DFT results

r2SCAN+rVV10 predicts that rhombohedral Bi₂SeS₂ [R-3m, no. 166] has a band-gap shift per unit pressure of -137 meV/GPa, a calculated volumetric deformation potential of the energy gap of 4.23 eV, a calculated a_V (lowest direct gap) of 4.23 eV and a modulus of hydrostatic compression of 30.8 GPa. DFT-r2SCAN gives BaSF [C2/m] a band-gap shift per unit pressure of -2.7 meV/GPa, a calculated volumetric deformation potential of the energy gap of 0.13 eV, a calculated a_V (lowest direct gap) of -0.31 eV and a modulus of hydrostatic compression of 47.1 GPa. In experiments on Ca2Sb2O7 (Imma), the bulk modulus is 154.6 GPa (295 K, high-pressure X-ray diffraction to 9.23 GPa). DFT-r2SCAN gives pyrochlore Ca₂Sb₂O₇ a band-gap shift per unit pressure of 65.5 meV/GPa, a calculated volumetric deformation potential of the energy gap of -10.7 eV, a calculated a_V (lowest direct gap) of -10.7 eV and a modulus of hydrostatic compression of 164 GPa. r2SCAN+rVV10 gives triclinic C₁₄H₁₂CuN₂O₈S₂ [P-1, no. 2] a band-gap shift per unit pressure of -50.7 meV/GPa, a calculated volumetric deformation potential of the energy gap of 0.77 eV, a calculated a_V (lowest direct gap) of 0.70 eV and a modulus of hydrostatic compression of 15.1 GPa. r2SCAN+rVV10 gives hexagonal Ba₂CuAgAs₂ [P-6m2, no. 187] a band-gap shift per unit pressure of -8.3 meV/GPa, a calculated volumetric deformation potential of the energy gap of 0.46 eV, a calculated a_V (lowest direct gap) of -3.59 eV and a modulus of hydrostatic compression of 55.2 GPa. r2SCAN+rVV10 gives rhombohedral Ba₃V₂Se₈ [R-3m, no. 166] a band-gap shift per unit pressure of -24.2 meV/GPa, a calculated volumetric deformation potential of the energy gap of 0.94 eV, a calculated a_V (lowest direct gap) of 1.15 eV and a modulus of hydrostatic compression of 38.6 GPa. DFT-r2SCAN gives triclinic KLi₃GeO₄ [P-1, no. 2] a band-gap shift per unit pressure of 64.3 meV/GPa, a calculated volumetric deformation potential of the energy gap of -4.35 eV, a calculated a_V (lowest direct gap) of -4.34 eV and a modulus of hydrostatic compression of 67.7 GPa. r2SCAN+rVV10 gives orthorhombic Ba₅As₂OS [Cmc2₁, no. 36] a band-gap shift per unit pressure of -26.3 meV/GPa, a calculated volumetric deformation potential of the energy gap of 0.83 eV, a calculated a_V (lowest direct gap) of 0.83 eV and a modulus of hydrostatic compression of 31.7 GPa. DFT-r2SCAN predicts that trigonal LiSbTeO₆ [P-31c, no. 163] has a band-gap shift per unit pressure of 14.5 meV/GPa, a calculated volumetric deformation potential of the energy gap of -0.79 eV, a calculated a_V (lowest direct gap) of -0.65 eV and a modulus of hydrostatic compression of 54.8 GPa. r2SCAN+rVV10 predicts that triclinic C₂₂H₁₈N₄O₄ [P-1, no. 2] has a band-gap shift per unit pressure of 37.5 meV/GPa, a calculated volumetric deformation potential of the energy gap of -0.60 eV, a calculated a_V (lowest direct gap) of -0.73 eV and a modulus of hydrostatic compression of 15.9 GPa. Experiment gives MnF2 (P42/mnm) a bulk modulus of 85 GPa (rutile, 298 K, pressure derivative fixed at 4.2, high-pressure X-ray diffraction). r2SCAN+U gives rutile MnF2 [P42/mnm] a band-gap shift per unit pressure of -1.4 meV/GPa, a calculated volumetric deformation potential of the energy gap of 0.13 eV, a calculated a_V (lowest direct gap) of -0.03 eV, a logarithmic volume derivative of the magnetic moment of 0.06 and a modulus of hydrostatic compression of 92.6 GPa. r2SCAN+U predicts that tetragonal Sr₂MnSbO₆ [I4/m, no. 87] has a band-gap shift per unit pressure of -25.1 meV/GPa, a calculated volumetric deformation potential of the energy gap of 3.72 eV, a calculated a_V (lowest direct gap) of 2.93 eV, a logarithmic volume derivative of the magnetic moment of 0.18 and a modulus of hydrostatic compression of 148 GPa. DFT-r2SCAN predicts that double perovskite Ca₂InTaO₆ has a band-gap shift per unit pressure of 31.0 meV/GPa, a calculated volumetric deformation potential of the energy gap of -5.10 eV, a calculated a_V (lowest direct gap) of -5.29 eV and a modulus of hydrostatic compression of 165 GPa. DFT-r2SCAN predicts that cubic LaCu₃Rh₄O₁₂ [Im-3, no. 204] has a band-gap shift per unit pressure of 0.8 meV/GPa, a calculated volumetric deformation potential of the energy gap of -0.19 eV, a calculated a_V (lowest direct gap) of -0.34 eV and a modulus of hydrostatic compression of 232 GPa. When Cs2S2O6 (hexagonal) is measured, the bulk modulus is 14.97 GPa (293 K, adiabatic, Hill average of single-crystal constants, optical). DFT-r2SCAN predicts that hexagonal Cs₂S₂O₆ [P6₃mc, no. 186] has a band-gap shift per unit pressure of 94.2 meV/GPa, a calculated volumetric deformation potential of the energy gap of -1.23 eV, a calculated a_V (lowest direct gap) of -1.23 eV and a modulus of hydrostatic compression of 13.1 GPa. r2SCAN+U predicts that triclinic Ca₂Fe(BO₃)₂ [P-1, no. 2] has a band-gap shift per unit pressure of -15.8 meV/GPa, a calculated volumetric deformation potential of the energy gap of 1.70 eV, a calculated a_V (lowest direct gap) of 1.76 eV, a logarithmic volume derivative of the magnetic moment of 0.01 and a modulus of hydrostatic compression of 107 GPa. As measured, LuVO4 (I41/amd) has a pressure slope of the gap of 18.9 meV/GPa (by optical absorption, on a single crystal) and a bulk modulus of 147 GPa (powder, high-pressure X-ray diffraction in methanol-ethanol). DFT-r2SCAN predicts that scheelite-type LuVO₄ [I4₁/a, no. 88] has a band-gap shift per unit pressure of 2.1 meV/GPa, a calculated volumetric deformation potential of the energy gap of -0.34 eV, a calculated a_V (lowest direct gap) of -0.34 eV and a modulus of hydrostatic compression of 165 GPa. r2SCAN+rVV10 predicts that monoclinic Pd₂N₂F₃ [C2/m, no. 12] has a band-gap shift per unit pressure of -1.6 meV/GPa, a calculated volumetric deformation potential of the energy gap of 0.03 eV, a calculated a_V (lowest direct gap) of -0.16 eV, a logarithmic volume derivative of the magnetic moment of 0.00 and a modulus of hydrostatic compression of 16.6 GPa. r2SCAN+rVV10 gives monoclinic C₈H₁₁FeO₅ [P2₁/m, no. 11] a band-gap shift per unit pressure of -18.0 meV/GPa, a calculated volumetric deformation potential of the energy gap of 0.43 eV, a calculated a_V (lowest direct gap) of 0.50 eV, a logarithmic volume derivative of the magnetic moment of 0.05 and a modulus of hydrostatic compression of 24.1 GPa. r2SCAN+rVV10 predicts that C7H7NO3 [P-1] has a band-gap shift per unit pressure of -119 meV/GPa, a calculated volumetric deformation potential of the energy gap of 1.79 eV, a calculated a_V (lowest direct gap) of 1.49 eV and a modulus of hydrostatic compression of 15.0 GPa. r2SCAN+rVV10 gives MnFeS2 [P-4m2] a band-gap shift per unit pressure of -72.4 meV/GPa, a calculated volumetric deformation potential of the energy gap of 1.70 eV, a calculated a_V (lowest direct gap) of 1.27 eV, a logarithmic volume derivative of the magnetic moment of 0.10 and a modulus of hydrostatic compression of 23.5 GPa. DFT-r2SCAN gives BiSb3O9 [P21/m] a band-gap shift per unit pressure of 54.4 meV/GPa, a calculated volumetric deformation potential of the energy gap of -7.60 eV, a calculated a_V (lowest direct gap) of -7.99 eV and a modulus of hydrostatic compression of 140 GPa. r2SCAN+rVV10 gives monoclinic BaYAgTe₂Se [C2/m, no. 12] a band-gap shift per unit pressure of -42.2 meV/GPa, a calculated volumetric deformation potential of the energy gap of 1.75 eV, a calculated a_V (lowest direct gap) of 0.45 eV and a modulus of hydrostatic compression of 41.5 GPa. r2SCAN+U predicts that Ca2BiFeO6 [C2/m] has a band-gap shift per unit pressure of 5.9 meV/GPa, a calculated volumetric deformation potential of the energy gap of -0.89 eV, a calculated a_V (lowest direct gap) of -3.23 eV, a logarithmic volume derivative of the magnetic moment of 0.02 and a modulus of hydrostatic compression of 150 GPa. r2SCAN+rVV10 predicts that monoclinic ZnPSeS₂ [C2/m, no. 12] has a band-gap shift per unit pressure of 55.1 meV/GPa, a calculated volumetric deformation potential of the energy gap of -1.44 eV, a calculated a_V (lowest direct gap) of 1.14 eV and a modulus of hydrostatic compression of 26.1 GPa. r2SCAN+U predicts that trigonal CoAl₂O₄ [P3m1, no. 156] has a band-gap shift per unit pressure of -12.6 meV/GPa, a calculated volumetric deformation potential of the energy gap of 2.66 eV, a calculated a_V (lowest direct gap) of 0.76 eV, a logarithmic volume derivative of the magnetic moment of 0.05 and a modulus of hydrostatic compression of 211 GPa. r2SCAN+U predicts that CaGeVO5 [C2/c] has a band-gap shift per unit pressure of -15.4 meV/GPa, a calculated volumetric deformation potential of the energy gap of 1.89 eV, a calculated a_V (lowest direct gap) of 1.86 eV, a logarithmic volume derivative of the magnetic moment of 0.27 and a modulus of hydrostatic compression of 123 GPa. r2SCAN+rVV10 predicts that hexagonal Bi2Ge2Te5 [P-3m1] has a band-gap shift per unit pressure of -154 meV/GPa, a calculated volumetric deformation potential of the energy gap of 5.21 eV, a calculated a_V (lowest direct gap) of 6.39 eV and a modulus of hydrostatic compression of 33.7 GPa. r2SCAN+rVV10 gives monoclinic Ru(SO₄)₂ [C2/m, no. 12] a band-gap shift per unit pressure of -22.4 meV/GPa, a calculated volumetric deformation potential of the energy gap of 0.39 eV, a calculated a_V (lowest direct gap) of -0.01 eV, a logarithmic volume derivative of the magnetic moment of 0.06 and a modulus of hydrostatic compression of 17.5 GPa. DFT-r2SCAN predicts that tetragonal Ag₃F₄ [I-42d, no. 122] has a band-gap shift per unit pressure of -4.4 meV/GPa, a calculated volumetric deformation potential of the energy gap of 0.25 eV, a calculated a_V (lowest direct gap) of 0.57 eV, a logarithmic volume derivative of the magnetic moment of 0.05 and a modulus of hydrostatic compression of 57.6 GPa. DFT-r2SCAN predicts that antifluorite K₂O has a band-gap shift per unit pressure of 106 meV/GPa, a calculated volumetric deformation potential of the energy gap of -3.45 eV, a calculated a_V (lowest direct gap) of -4.92 eV and a modulus of hydrostatic compression of 32.5 GPa. In experiments on ZrS2 (P-3m1), the bulk modulus is 32.7 GPa (powder, synchrotron XRD without pressure medium). r2SCAN+rVV10 predicts that 1T-ZrS₂ has a band-gap shift per unit pressure of -141 meV/GPa, a calculated volumetric deformation potential of the energy gap of 4.11 eV, a calculated a_V (lowest direct gap) of 3.51 eV and a modulus of hydrostatic compression of 29.1 GPa.